DFT results

Compound, Case, Functional, Electron affinity χ [eV], experimental value
rocksalt ClCs, "(001) slab, 6.9 Å thick film", r2SCAN+D3(BJ), 0.6, -
3R-InSe, "2D sheet, thickness of 2 layers", PBE+D4, 4.6, "InSe (layered, R3m): electron affinity = 4.45 eV (few layers)"